Relaxed structures from a DFT study of Cr on Ta's site in SrBi2Ta2O9 (Cmc21)

They can include metastable forms and reference structures, such as a clean host or a free molecule. Learned potentials proposed many of the starting structures, and made any amorphous part.

A periodic cell (Bi36CrO162Sr18Ta35, charge -1, atomic moments summing to 1.8 μB), relaxed in r2SCAN:
252
Lattice="12.5713 8.3291 0 12.5713 -8.3291 0 0 0 -16.6749" pbc="T T T"
Bi 7.53 -1.201 -16.295
Bi 17.591 -1.208 -16.297
Bi 4.945 1.553 -16.265
Bi 20.122 1.57 -16.284
Bi 7.501 4.318 -16.28
Bi 17.597 4.348 -16.297
O 10.443 -2.686 -15.528
O 14.691 -2.714 -15.491
O 2.117 0.052 -15.458
O 23.032 0.084 -15.524
O 14.692 2.844 -15.507
O 10.46 2.862 -15.523
O 10.868 -5.486 -15.396
O 14.283 -5.533 -15.377
O 14.257 0.047 -15.405
O 10.887 0.057 -15.397
O 10.889 5.613 -15.395
O 14.26 5.587 -15.41
O 6.303 -2.684 -15.105
O 18.817 -2.692 -15.094
O 6.249 0.098 -15.094
O 18.871 0.091 -15.103
O 6.227 2.854 -15.078
O 18.843 2.873 -15.102
O 12.564 -7.136 -14.065
O 12.572 -1.651 -14.078
O 8.629 -0.984 -14.109
O 16.514 -0.988 -14.112
O 3.792 1.764 -14.117
O 21.205 1.787 -14.125
O 12.573 3.914 -14.079
O 8.624 4.546 -14.11
O 16.519 4.557 -14.111
Ta 10.496 -6.922 -14.01
Cr 14.649 -6.93 -14.006
Sr 12.608 -4.203 -13.974
Ta 10.477 -1.377 -14.009
Ta 14.665 -1.373 -14.004
Sr 12.572 1.406 -13.99
Ta 10.479 4.189 -14.011
Ta 14.668 4.188 -14.013
Sr 12.607 7.007 -14.005
Bi 7.546 -4.342 -13.518
Bi 17.549 -4.344 -13.486
Bi 5.02 -1.558 -13.527
Bi 20.102 -1.574 -13.521
Bi 7.529 1.217 -13.521
Bi 17.601 1.212 -13.518
O 10.443 -2.853 -12.739
O 14.705 -2.816 -12.704
O 23.021 -0.079 -12.748
O 2.061 0.002 -12.735
O 10.457 2.7 -12.745
O 14.689 2.715 -12.729
O 10.849 -5.602 -12.611
O 14.319 -5.581 -12.622
O 10.886 -0.053 -12.619
O 14.255 -0.034 -12.629
O 10.882 5.506 -12.624
O 14.266 5.525 -12.64
O 6.298 -2.862 -12.328
O 18.829 -2.878 -12.325
O 6.266 -0.09 -12.327
O 18.87 -0.096 -12.326
O 6.266 2.672 -12.325
O 18.842 2.687 -12.324
O 3.942 -1.74 -11.362
Sr 12.617 -6.936 -11.27
O 8.618 -4.544 -11.316
O 16.547 -4.526 -11.273
Ta 14.675 -4.229 -11.273
O 12.565 -3.929 -11.309
O 21.194 -1.785 -11.339
Ta 2.094 -1.34 -11.285
O 8.627 1.005 -11.338
O 16.517 1 -11.335
O 12.572 1.648 -11.3
O 12.564 7.195 -11.304
Ta 10.472 -4.174 -11.229
Sr 12.585 -1.412 -11.21
Ta 10.477 1.381 -11.235
Ta 14.668 1.382 -11.232
Sr 12.585 4.176 -11.215
Ta 10.471 6.936 -11.239
Bi 7.539 -1.203 -10.746
Bi 17.594 -1.21 -10.735
Bi 5.013 1.567 -10.727
Bi 20.113 1.573 -10.737
Bi 7.536 4.342 -10.737
Bi 17.6 4.354 -10.745
O 10.459 -2.69 -9.96
O 23.018 0.08 -9.964
O 10.453 2.859 -9.963
O 14.693 2.857 -9.957
O 14.659 -2.711 -9.947
O 2.115 0.075 -9.936
O 14.286 5.623 -9.867
O 10.881 -5.497 -9.841
O 14.266 -5.502 -9.832
O 10.88 0.06 -9.842
O 14.265 0.055 -9.848
O 10.874 5.611 -9.846
O 6.298 -2.673 -9.551
O 18.839 2.879 -9.55
O 18.845 -2.68 -9.544
O 6.273 0.099 -9.545
O 18.871 0.097 -9.546
O 6.3 2.867 -9.539
O 8.625 -0.991 -8.554
O 16.521 -1.002 -8.559
O 21.2 1.785 -8.555
O 8.626 4.557 -8.557
O 16.526 4.563 -8.552
O 12.57 -7.184 -8.52
Ta 10.481 -6.923 -8.46
Ta 14.665 -6.921 -8.451
O 12.567 -1.625 -8.515
Ta 10.474 -1.369 -8.452
Ta 14.671 -1.392 -8.473
O 3.946 1.782 -8.538
O 12.574 3.933 -8.537
Ta 10.476 4.185 -8.457
Ta 14.672 4.204 -8.47
Sr 12.583 6.957 -8.45
Sr 12.581 -4.147 -8.443
Sr 12.582 1.405 -8.43
Bi 7.542 -4.339 -7.961
Bi 17.598 -4.339 -7.961
Bi 5.03 -1.561 -7.959
Bi 20.112 -1.56 -7.956
Bi 7.541 1.216 -7.959
Bi 17.596 1.212 -7.958
O 10.452 -2.851 -7.182
O 14.687 -2.844 -7.164
O 2.114 -0.063 -7.162
O 23.026 -0.075 -7.183
O 10.462 2.703 -7.184
O 14.684 2.719 -7.181
O 10.878 -5.603 -7.062
O 14.26 -5.598 -7.057
O 10.876 -0.047 -7.059
O 14.274 -0.046 -7.072
O 10.88 5.502 -7.064
O 14.266 5.514 -7.07
O 6.303 -2.864 -6.768
O 18.842 -2.866 -6.763
O 6.273 -0.088 -6.763
O 18.869 -0.092 -6.764
O 6.3 2.688 -6.762
O 18.846 2.684 -6.769
O 8.627 -4.551 -5.772
O 16.518 -4.553 -5.768
O 3.948 -1.775 -5.771
O 21.199 -1.776 -5.773
O 8.626 1.009 -5.769
O 16.527 1.011 -5.774
Sr 12.57 -6.949 -5.651
Ta 10.476 -4.173 -5.672
Ta 14.669 -4.175 -5.669
O 12.571 -3.913 -5.742
Sr 12.585 -1.388 -5.652
Ta 10.475 1.381 -5.673
Ta 14.673 1.38 -5.676
O 12.573 1.634 -5.744
Sr 12.582 4.157 -5.651
Ta 10.477 6.934 -5.673
Ta 14.67 6.934 -5.671
O 12.572 7.188 -5.743
Bi 7.54 -1.205 -5.172
Bi 17.598 -1.206 -5.173
Bi 5.03 1.571 -5.177
Bi 20.115 1.569 -5.181
Bi 7.536 4.344 -5.174
Bi 17.599 4.346 -5.179
O 10.454 -2.692 -4.404
O 14.688 -2.71 -4.383
O 2.117 0.07 -4.385
O 23.026 0.084 -4.404
O 10.461 2.861 -4.404
O 14.683 2.852 -4.395
O 10.879 -5.494 -4.277
O 14.262 -5.503 -4.281
O 14.281 0.049 -4.284
O 10.88 0.059 -4.281
O 10.88 5.61 -4.28
O 14.267 5.603 -4.286
O 6.298 -2.677 -3.985
O 18.842 -2.678 -3.982
O 6.27 0.1 -3.982
O 18.873 0.098 -3.985
O 6.294 2.874 -3.976
O 18.844 2.873 -3.988
O 12.571 -7.191 -2.966
O 12.575 -1.632 -2.966
O 8.628 -0.999 -2.989
O 16.523 -1.006 -2.982
O 3.943 1.779 -2.989
O 21.202 1.783 -2.993
O 12.574 3.924 -2.958
O 16.528 4.548 -2.998
O 8.625 4.55 -2.99
Ta 10.479 -6.926 -2.885
Ta 14.664 -6.925 -2.885
Sr 12.579 -4.151 -2.861
Ta 10.476 -1.37 -2.893
Ta 14.674 -1.39 -2.872
Sr 12.584 1.401 -2.875
Ta 10.476 4.18 -2.892
Ta 14.673 4.195 -2.877
Sr 12.584 6.948 -2.855
Bi 17.58 -4.351 -2.383
Bi 7.539 -4.341 -2.401
Bi 5.017 -1.567 -2.389
Bi 20.111 -1.573 -2.39
Bi 7.523 1.22 -2.382
Bi 17.602 1.211 -2.397
O 10.468 -2.859 -1.628
O 14.685 -2.85 -1.592
O 2.119 -0.06 -1.6
O 23.017 -0.087 -1.627
O 10.455 2.693 -1.628
O 14.691 2.701 -1.617
O 10.886 -5.612 -1.492
O 14.259 -5.6 -1.502
O 10.882 -0.055 -1.498
O 14.262 -0.049 -1.502
O 10.878 5.497 -1.5
O 14.289 5.51 -1.503
O 6.298 -2.871 -1.207
O 18.837 -2.879 -1.199
O 6.263 -0.101 -1.203
O 18.868 -0.1 -1.206
O 6.27 2.671 -1.188
O 18.844 2.683 -1.208
O 8.624 -4.552 -0.218
O 16.514 -4.572 -0.203
O 12.574 -3.928 -0.165
O 3.957 -1.761 -0.2
O 21.199 -1.796 -0.204
O 8.625 1.006 -0.203
O 16.519 0.999 -0.21
O 12.573 1.643 -0.187
O 12.574 7.188 -0.187
Ta 10.472 -4.174 -0.111
Ta 14.657 -4.22 -0.061
Sr 12.578 -1.407 -0.089
Ta 2.11 -1.349 -0.06
Ta 10.477 1.38 -0.112
Ta 14.669 1.377 -0.113
Sr 12.585 4.169 -0.096
Ta 10.474 6.929 -0.112
Sr 12.603 -6.95 -0.041

A periodic cell (Bi36CrO162Sr18Ta35, charge -2, atomic moments summing to 2.7 μB), relaxed in r2SCAN:
252
Lattice="12.5713 8.3291 0 12.5713 -8.3291 0 0 0 -16.6749" pbc="T T T"
Bi 7.522 -1.204 -16.294
Bi 17.603 -1.22 -16.294
Bi 20.126 1.565 -16.273
Bi 7.489 4.3 -16.296
Bi 17.592 4.347 -16.288
Bi 4.857 1.553 -16.117
O 10.445 -2.685 -15.526
O 14.688 -2.687 -15.504
O 2.129 0.064 -15.478
O 23.012 0.086 -15.528
O 14.689 2.848 -15.509
O 10.461 2.862 -15.52
O 10.873 -5.486 -15.393
O 14.295 -5.495 -15.396
O 10.886 0.058 -15.393
O 14.254 0.057 -15.397
O 10.886 5.615 -15.389
O 14.261 5.59 -15.4
O 6.289 -2.682 -15.098
O 18.833 -2.678 -15.118
O 6.246 0.083 -15.076
O 18.867 0.098 -15.103
O 6.256 2.859 -15.073
O 18.845 2.875 -15.1
O 12.533 -7.168 -14.054
O 12.57 -1.649 -14.074
O 8.629 -0.984 -14.091
O 16.512 -0.978 -14.108
O 3.944 1.812 -14.097
O 21.201 1.8 -14.125
O 12.572 3.912 -14.076
O 8.624 4.543 -14.095
O 16.518 4.549 -14.102
Ta 10.497 -6.932 -14.002
Cr 14.587 -6.903 -14.028
Sr 12.601 -4.194 -13.977
Ta 10.474 -1.377 -14.004
Ta 14.669 -1.373 -14.001
Sr 12.571 1.405 -13.983
Ta 10.477 4.186 -14.006
Ta 14.667 4.184 -14.006
Sr 12.616 6.995 -13.986
Bi 17.473 -4.454 -13.505
Bi 7.544 -4.342 -13.514
Bi 20.089 -1.605 -13.513
Bi 5.015 -1.548 -13.504
Bi 7.526 1.213 -13.516
Bi 17.596 1.209 -13.521
O 10.442 -2.855 -12.736
O 14.704 -2.817 -12.702
O 22.998 -0.088 -12.738
O 2.106 -0.043 -12.69
O 10.454 2.696 -12.741
O 14.688 2.703 -12.732
O 10.851 -5.603 -12.604
O 14.287 -5.562 -12.618
O 10.888 -0.055 -12.614
O 14.249 -0.037 -12.624
O 10.884 5.499 -12.616
O 14.268 5.502 -12.62
O 6.299 -2.865 -12.319
O 18.823 -2.87 -12.295
O 6.272 -0.097 -12.309
O 18.864 -0.094 -12.327
O 6.272 2.668 -12.307
O 18.843 2.682 -12.324
Sr 12.616 -6.949 -11.266
O 16.532 -4.563 -11.27
O 8.614 -4.549 -11.311
Ta 14.663 -4.235 -11.268
O 12.554 -3.916 -11.292
O 3.962 -1.781 -11.322
O 21.196 -1.798 -11.316
Ta 2.114 -1.334 -11.294
O 8.628 0.999 -11.327
O 16.514 0.996 -11.335
O 12.57 1.649 -11.294
O 12.56 7.18 -11.284
Ta 10.468 -4.178 -11.225
Sr 12.585 -1.408 -11.205
Ta 10.477 1.38 -11.229
Ta 14.669 1.378 -11.229
Sr 12.586 4.175 -11.2
Ta 10.47 6.93 -11.231
Bi 17.609 -1.233 -10.757
Bi 7.515 4.336 -10.766
Bi 7.548 -1.215 -10.741
Bi 5.015 1.55 -10.735
Bi 20.105 1.564 -10.737
Bi 17.593 4.356 -10.744
O 10.447 -2.693 -9.955
O 23.015 0.077 -9.957
O 14.696 2.845 -9.95
O 10.45 2.855 -9.955
O 14.659 -2.709 -9.94
O 2.113 0.055 -9.905
O 10.88 -5.498 -9.834
O 14.254 -5.51 -9.823
O 10.882 0.057 -9.836
O 14.263 0.051 -9.843
O 10.869 5.604 -9.833
O 14.273 5.598 -9.844
O 6.302 -2.685 -9.542
O 18.835 -2.697 -9.535
O 6.272 0.084 -9.54
O 18.872 0.081 -9.549
O 6.291 2.856 -9.539
O 18.837 2.867 -9.543
O 12.565 -7.191 -8.51
Ta 10.48 -6.928 -8.455
O 12.563 -1.63 -8.511
Ta 14.675 -1.392 -8.469
O 8.626 -0.994 -8.547
O 16.521 -1.007 -8.548
O 3.944 1.777 -8.529
O 21.198 1.779 -8.55
O 12.568 3.921 -8.521
Ta 14.671 4.209 -8.475
O 8.621 4.551 -8.531
O 16.53 4.553 -8.539
Sr 12.59 6.949 -8.451
Ta 14.665 -6.928 -8.446
Sr 12.58 -4.148 -8.436
Ta 10.475 -1.372 -8.448
Sr 12.585 1.404 -8.424
Ta 10.468 4.182 -8.45
Bi 7.538 -4.348 -7.962
Bi 17.598 -4.347 -7.971
Bi 5.036 -1.571 -7.956
Bi 20.112 -1.579 -7.963
Bi 7.539 1.212 -7.964
Bi 17.597 1.198 -7.963
O 10.449 -2.855 -7.179
O 14.685 -2.847 -7.163
O 23.025 -0.078 -7.178
O 10.456 2.696 -7.178
O 14.676 2.713 -7.177
O 10.878 -5.607 -7.057
O 14.254 -5.6 -7.052
O 2.112 -0.059 -7.143
O 10.874 -0.052 -7.054
O 14.269 -0.049 -7.068
O 10.882 5.499 -7.056
O 14.27 5.51 -7.059
O 6.303 -2.872 -6.762
O 18.836 -2.872 -6.762
O 6.27 -0.09 -6.764
O 18.873 -0.099 -6.766
O 6.3 2.686 -6.766
O 18.844 2.675 -6.767
O 8.628 -4.557 -5.768
O 16.514 -4.553 -5.77
O 3.947 -1.777 -5.766
O 21.201 -1.776 -5.772
O 8.623 1.006 -5.769
O 16.525 1.009 -5.777
Ta 10.477 -4.176 -5.67
Ta 14.668 -4.177 -5.67
O 12.568 -3.912 -5.739
Sr 12.586 -1.389 -5.652
Ta 10.472 1.379 -5.671
Ta 14.674 1.383 -5.682
O 12.568 1.632 -5.742
Sr 12.585 4.152 -5.653
Ta 10.477 6.93 -5.672
Ta 14.669 6.93 -5.667
O 12.572 7.186 -5.739
Sr 12.572 -6.953 -5.648
Bi 7.538 -1.2 -5.162
Bi 17.6 -1.207 -5.174
Bi 5.028 1.566 -5.181
Bi 20.112 1.567 -5.181
Bi 7.53 4.34 -5.174
Bi 17.598 4.342 -5.174
O 10.457 -2.695 -4.404
O 14.687 -2.705 -4.39
O 2.114 0.066 -4.38
O 23.028 0.083 -4.404
O 10.458 2.86 -4.402
O 14.679 2.85 -4.396
O 10.882 -5.496 -4.275
O 14.26 -5.503 -4.28
O 10.878 0.057 -4.278
O 14.274 0.053 -4.288
O 10.881 5.609 -4.276
O 14.264 5.601 -4.28
O 6.296 -2.681 -3.981
O 18.844 -2.672 -3.988
O 6.26 0.101 -3.982
O 18.872 0.1 -3.986
O 6.29 2.873 -3.989
O 18.847 2.872 -3.988
O 12.572 -7.19 -2.964
O 12.573 -1.63 -2.968
O 8.629 -1.016 -3.001
O 16.521 -0.999 -2.989
O 3.943 1.773 -3.001
O 21.203 1.778 -2.992
O 12.569 3.918 -2.959
O 16.526 4.534 -2.999
O 8.627 4.554 -2.99
Ta 10.48 -6.928 -2.883
Ta 14.666 -6.927 -2.885
Sr 12.58 -4.148 -2.861
Ta 10.473 -1.374 -2.892
Ta 14.673 -1.381 -2.881
Sr 12.585 1.399 -2.876
Ta 10.476 4.18 -2.889
Ta 14.672 4.19 -2.877
Sr 12.585 6.948 -2.853
Bi 17.583 -4.363 -2.365
Bi 7.539 -4.343 -2.394
Bi 5.027 -1.56 -2.383
Bi 20.113 -1.574 -2.391
Bi 7.508 1.239 -2.36
Bi 17.601 1.212 -2.393
O 10.463 -2.861 -1.628
O 14.682 -2.84 -1.61
O 2.119 -0.065 -1.606
O 23.025 -0.09 -1.631
O 10.449 2.692 -1.625
O 14.685 2.699 -1.616
O 10.887 -5.613 -1.492
O 14.27 -5.596 -1.505
O 10.876 -0.056 -1.497
O 14.262 -0.046 -1.502
O 10.884 5.494 -1.497
O 14.284 5.503 -1.503
O 6.293 -2.883 -1.2
O 18.832 -2.867 -1.202
O 6.288 -0.136 -1.219
O 18.867 -0.102 -1.209
O 6.289 2.695 -1.193
O 18.846 2.677 -1.206
O 8.626 -4.554 -0.217
O 16.526 -4.542 -0.197
O 12.569 -3.915 -0.179
O 3.959 -1.769 -0.199
O 21.202 -1.788 -0.222
O 8.625 1.007 -0.193
O 16.516 1.008 -0.215
O 12.569 1.643 -0.188
O 12.573 7.191 -0.182
Ta 10.474 -4.176 -0.107
Ta 14.662 -4.202 -0.068
Ta 2.11 -1.35 -0.058
Sr 12.579 -1.4 -0.088
Ta 10.477 1.379 -0.109
Ta 14.668 1.378 -0.11
Sr 12.587 4.167 -0.09
Ta 10.471 6.929 -0.109
Sr 12.606 -6.945 -0.039

A periodic cell (Bi36CrO162Sr18Ta35, atomic moments summing to 0.9 μB), relaxed in r2SCAN:
252
Lattice="12.5713 8.3291 0 12.5713 -8.3291 0 0 0 -16.6749" pbc="T T T"
Bi 5.048 1.549 -16.412
Bi 7.541 -1.205 -16.287
Bi 17.581 -1.2 -16.301
Bi 20.09 1.57 -16.323
Bi 7.526 4.338 -16.278
Bi 17.587 4.355 -16.294
O 10.447 -2.701 -15.525
O 14.7 -2.706 -15.515
O 23.069 0.077 -15.509
O 14.694 2.839 -15.509
O 10.455 2.855 -15.524
O 10.867 -5.507 -15.393
O 14.296 -5.518 -15.373
O 2.034 0.031 -15.423
O 10.882 0.048 -15.402
O 14.264 0.044 -15.403
O 10.889 5.606 -15.396
O 14.254 5.574 -15.411
O 6.303 -2.687 -15.1
O 18.819 -2.695 -15.083
O 6.257 0.106 -15.115
O 18.865 0.089 -15.109
O 6.228 2.849 -15.108
O 18.836 2.87 -15.11
O 12.648 -7.131 -14.079
O 12.571 -1.65 -14.085
O 8.623 -1.002 -14.124
O 16.519 -1.006 -14.11
O 3.622 1.639 -14.107
O 21.185 1.746 -14.092
O 12.571 3.906 -14.077
O 8.625 4.552 -14.121
O 16.518 4.558 -14.111
Ta 10.447 -6.917 -14.016
Sr 12.601 -4.197 -13.99
Ta 10.474 -1.382 -14.015
Ta 14.666 -1.382 -14.014
Sr 12.571 1.394 -13.991
Ta 10.48 4.181 -14.013
Ta 14.665 4.18 -14.014
Sr 12.601 6.993 -14.001
Cr 14.578 -6.943 -13.947
Bi 7.522 -4.326 -13.52
Bi 17.617 -4.262 -13.504
Bi 5.013 -1.562 -13.527
Bi 20.116 -1.544 -13.526
Bi 7.525 1.223 -13.535
Bi 17.596 1.212 -13.518
O 10.448 -2.859 -12.742
O 14.692 -2.858 -12.739
O 23.073 -0.073 -12.748
O 2.03 -0.006 -12.712
O 10.454 2.696 -12.744
O 14.689 2.702 -12.733
O 10.876 -5.615 -12.624
O 14.275 -5.646 -12.634
O 10.876 -0.06 -12.623
O 14.264 -0.055 -12.625
O 10.879 5.499 -12.624
O 14.266 5.515 -12.636
O 6.264 2.672 -12.355
O 6.292 -2.864 -12.331
O 18.842 -2.867 -12.341
O 6.263 -0.088 -12.34
O 18.872 -0.092 -12.328
O 18.832 2.69 -12.325
O 21.195 -1.769 -11.36
O 3.941 -1.745 -11.368
O 8.623 -4.556 -11.335
O 16.524 -4.552 -11.34
Ta 14.663 -4.214 -11.261
O 12.574 -3.942 -11.323
Ta 2.09 -1.365 -11.263
O 8.62 1.005 -11.34
O 16.518 0.995 -11.332
O 12.572 1.633 -11.306
O 12.565 7.172 -11.288
Sr 12.592 -6.958 -11.236
Ta 10.471 -4.182 -11.236
Sr 12.575 -1.411 -11.216
Ta 10.47 1.373 -11.238
Ta 14.666 1.373 -11.234
Sr 12.58 4.162 -11.217
Ta 10.477 6.93 -11.238
Bi 7.535 -1.198 -10.748
Bi 17.589 -1.195 -10.724
Bi 5.017 1.574 -10.731
Bi 20.11 1.575 -10.737
Bi 7.555 4.345 -10.715
Bi 17.594 4.348 -10.738
O 10.466 -2.705 -9.965
O 14.679 -2.727 -9.965
O 23.017 0.075 -9.963
O 14.688 2.845 -9.955
O 10.454 2.85 -9.964
O 14.266 0.041 -9.851
O 2.117 0.06 -9.929
O 14.287 5.61 -9.861
O 10.877 -5.504 -9.846
O 14.27 -5.512 -9.841
O 10.877 0.05 -9.846
O 10.864 5.605 -9.847
O 6.294 -2.672 -9.553
O 18.85 -2.673 -9.551
O 6.269 0.101 -9.548
O 18.868 0.104 -9.541
O 6.3 2.875 -9.549
O 18.838 2.882 -9.549
O 8.626 -1.005 -8.558
O 16.52 -1.008 -8.565
O 21.196 1.781 -8.556
O 8.623 4.545 -8.569
O 12.571 -7.188 -8.522
Ta 10.475 -6.928 -8.457
O 12.573 -1.637 -8.528
Ta 10.474 -1.377 -8.455
Ta 14.668 -1.39 -8.464
O 3.948 1.78 -8.549
O 12.571 3.927 -8.537
Ta 10.478 4.176 -8.456
Ta 14.672 4.188 -8.462
O 16.524 4.552 -8.55
Ta 14.668 -6.929 -8.449
Sr 12.577 -4.159 -8.437
Sr 12.58 1.396 -8.434
Sr 12.578 6.949 -8.443
Bi 7.542 -4.338 -7.96
Bi 17.597 -4.339 -7.954
Bi 5.026 -1.565 -7.96
Bi 20.111 -1.556 -7.953
Bi 7.542 1.207 -7.959
Bi 17.596 1.218 -7.952
O 10.456 -2.858 -7.185
O 14.689 -2.859 -7.179
O 2.116 -0.067 -7.159
O 23.026 -0.081 -7.184
O 10.458 2.695 -7.186
O 14.683 2.707 -7.18
O 10.875 -5.609 -7.062
O 14.263 -5.605 -7.06
O 10.878 -0.058 -7.065
O 14.279 -0.058 -7.071
O 10.873 5.495 -7.064
O 14.268 5.505 -7.068
O 6.3 -2.868 -6.767
O 18.842 -2.868 -6.766
O 6.273 -0.096 -6.764
O 18.869 -0.092 -6.764
O 6.299 2.681 -6.766
O 18.846 2.683 -6.769
O 8.625 -4.553 -5.772
O 16.521 -4.555 -5.772
O 3.948 -1.78 -5.771
O 21.197 -1.777 -5.774
O 8.627 0.998 -5.773
O 16.525 1.006 -5.771
Ta 10.475 -4.179 -5.672
Ta 14.669 -4.18 -5.67
O 12.572 -3.92 -5.743
Sr 12.582 -1.396 -5.651
Ta 10.476 1.373 -5.675
Ta 14.672 1.376 -5.667
O 12.574 1.626 -5.749
Ta 10.475 6.929 -5.672
Ta 14.671 6.927 -5.668
O 12.571 7.181 -5.744
Sr 12.57 -6.954 -5.648
Sr 12.579 4.151 -5.649
Bi 7.537 -1.218 -5.182
Bi 17.597 -1.206 -5.176
Bi 5.029 1.568 -5.178
Bi 20.117 1.569 -5.178
Bi 7.543 4.345 -5.181
Bi 17.595 4.341 -5.183
O 10.45 -2.697 -4.404
O 14.689 -2.707 -4.396
O 2.12 0.06 -4.377
O 23.023 0.077 -4.402
O 14.684 2.849 -4.393
O 10.461 2.853 -4.406
O 10.877 -5.5 -4.279
O 14.269 -5.509 -4.283
O 14.277 0.045 -4.284
O 10.877 0.052 -4.283
O 10.877 5.603 -4.282
O 14.266 5.597 -4.286
O 6.293 -2.682 -3.986
O 18.847 -2.678 -3.985
O 6.272 0.091 -3.985
O 18.873 0.094 -3.983
O 6.301 2.871 -3.986
O 18.842 2.871 -3.988
O 12.57 -7.196 -2.966
O 12.571 -1.637 -2.968
O 8.625 -0.995 -2.983
O 16.524 -1.011 -2.983
O 3.946 1.78 -2.978
O 21.199 1.785 -2.991
O 12.574 3.924 -2.954
O 8.623 4.547 -2.994
O 16.527 4.554 -2.994
Ta 10.476 -6.93 -2.885
Ta 14.666 -6.929 -2.882
Sr 12.58 -4.157 -2.86
Ta 10.478 -1.376 -2.894
Ta 14.674 -1.397 -2.873
Sr 12.583 1.397 -2.874
Ta 10.473 4.175 -2.894
Ta 14.672 4.194 -2.873
Sr 12.58 6.943 -2.856
Bi 7.536 -4.336 -2.408
Bi 17.582 -4.324 -2.414
Bi 5.007 -1.579 -2.395
Bi 20.115 -1.573 -2.392
Bi 7.554 1.201 -2.426
Bi 17.594 1.206 -2.41
O 10.461 -2.865 -1.627
O 14.68 -2.858 -1.606
O 2.12 -0.054 -1.582
O 23.005 -0.088 -1.623
O 10.456 2.687 -1.632
O 14.694 2.697 -1.617
O 10.886 -5.617 -1.494
O 14.255 -5.603 -1.504
O 10.883 -0.061 -1.502
O 14.264 -0.054 -1.504
O 10.863 5.493 -1.5
O 14.295 5.511 -1.498
O 6.295 -2.86 -1.206
O 18.842 -2.878 -1.203
O 6.252 -0.066 -1.205
O 18.87 -0.091 -1.208
O 6.287 2.67 -1.227
O 18.835 2.685 -1.215
O 8.625 -4.563 -0.22
O 16.523 -4.574 -0.249
O 12.572 -3.936 -0.165
O 21.195 -1.792 -0.182
O 3.951 -1.747 -0.181
O 8.626 0.997 -0.219
O 16.519 0.985 -0.212
O 12.574 1.635 -0.187
O 12.565 7.172 -0.207
Ta 10.473 -4.181 -0.118
Ta 14.668 -4.229 -0.065
Ta 2.098 -1.353 -0.051
Sr 12.582 -1.415 -0.092
Ta 10.476 1.374 -0.115
Ta 14.668 1.372 -0.114
Sr 12.581 4.162 -0.099
Ta 10.478 6.924 -0.112
Sr 12.609 -6.953 -0.048

A periodic cell (Bi16CrO72Sr8Ta15, charge +1), relaxed in HSE06 with forces of up to 0.16 eV/Å left:
112
Lattice="0 0 -11.1166 0 11.1055 -5.5583 12.5713 -2.7764 0" pbc="T T T"
O 10.554 8.382 -15.497
O 1.686 8.341 -15.433
O 6.266 8.48 -15.107
O 8.668 4.517 -14.156
O 0.022 6.694 -14.1
O 3.927 7.331 -14.127
Ta 10.514 4.178 -14.018
Ta 2.079 6.971 -13.97
Sr 0.012 9.767 -14.029
Bi 4.994 4.009 -13.459
Bi 7.518 6.775 -13.46
Bi 5.013 9.542 -13.453
O 1.689 2.731 -12.655
O 10.499 2.705 -12.743
O 2.094 5.511 -12.739
O 1.694 8.333 -12.651
O 10.548 8.271 -12.742
O 10.904 5.503 -12.649
O 6.246 2.627 -12.362
O 6.304 5.418 -12.33
O 6.252 8.198 -12.338
O 8.662 1.007 -11.361
O 3.935 3.772 -11.398
O 3.901 9.385 -11.391
O 0.012 4.394 -11.313
O 8.669 6.564 -11.342
O 0.047 9.976 -11.338
Sr 0.068 1.374 -11.154
Ta 10.494 1.369 -11.245
Ta 2.082 4.114 -11.174
Sr 0.011 6.895 -11.216
Ta 10.495 6.925 -11.24
Ta 2.055 9.669 -11.16
Bi 5.053 1.579 -10.831
Bi 7.506 -1.182 -10.711
Bi 7.524 4.35 -10.667
Bi 5.023 7.13 -10.669
O 10.502 2.825 -9.961
O 2.111 5.634 -9.972
O 10.496 8.383 -9.96
O 2.021 0.019 -9.93
O 10.888 0.022 -9.861
O 1.713 2.836 -9.852
O 10.924 5.592 -9.878
O 1.718 8.383 -9.846
O 6.297 0.165 -9.578
O 6.195 2.901 -9.571
O 6.26 8.467 -9.558
O 6.291 5.687 -9.543
O 3.529 1.621 -8.608
O 8.664 4.532 -8.594
O 3.934 7.318 -8.562
Ta 10.455 -1.365 -8.466
O 8.649 -1.06 -8.548
O 0.135 1.179 -8.549
Sr 0.019 4.149 -8.466
Ta 10.499 4.17 -8.467
O 0.029 6.694 -8.538
Ta 2.09 6.921 -8.408
Sr -0.001 9.719 -8.396
Cr 1.983 1.367 -8.255
Bi 7.488 1.238 -7.934
Bi 5.035 4.068 -7.88
Bi 7.545 6.784 -7.89
Bi 4.987 9.509 -7.886
O 2.075 0.038 -7.267
O 1.712 2.592 -7.15
O 10.508 2.712 -7.186
O 2.138 5.411 -7.213
O 10.468 8.26 -7.186
O 10.905 -0.053 -7.096
O 10.872 5.502 -7.09
O 1.713 8.239 -7.073
O 6.305 -0.132 -6.79
O 6.197 2.616 -6.832
O 6.297 5.424 -6.795
O 6.276 8.22 -6.77
O 8.662 1.035 -5.789
O 3.903 3.748 -5.829
O 0.065 4.373 -5.814
O 8.654 6.582 -5.788
O 3.935 9.35 -5.781
O 0.002 9.932 -5.801
Ta 10.485 1.374 -5.69
Sr 12.563 4.169 -5.664
Ta 10.499 6.933 -5.684
Sr 12.535 -1.407 -5.637
Ta 2.08 4.199 -5.615
Ta 2.081 9.744 -5.615
Bi 7.523 -1.198 -5.131
Bi 5.005 1.594 -5.104
Bi 7.553 4.369 -5.076
Bi 4.998 7.17 -5.091
O 2.115 0.096 -4.451
O 10.538 2.826 -4.409
O 2.146 5.608 -4.395
O 10.901 0.044 -4.315
O 1.691 2.805 -4.334
O 10.892 5.591 -4.314
O 6.309 0.144 -3.997
O 6.265 2.923 -4.005
O 6.309 5.713 -3.993
O 8.662 -0.993 -3.011
O 0.011 1.135 -2.988
O 3.918 1.785 -3.004
Ta 10.501 -1.375 -2.893
Ta 2.075 1.398 -2.879
Sr 0.003 4.174 -2.854
Bi 7.551 1.187 -2.391
O 2.111 -0.086 -1.649
O 10.904 -0.055 -1.524
O 6.278 -0.099 -1.216
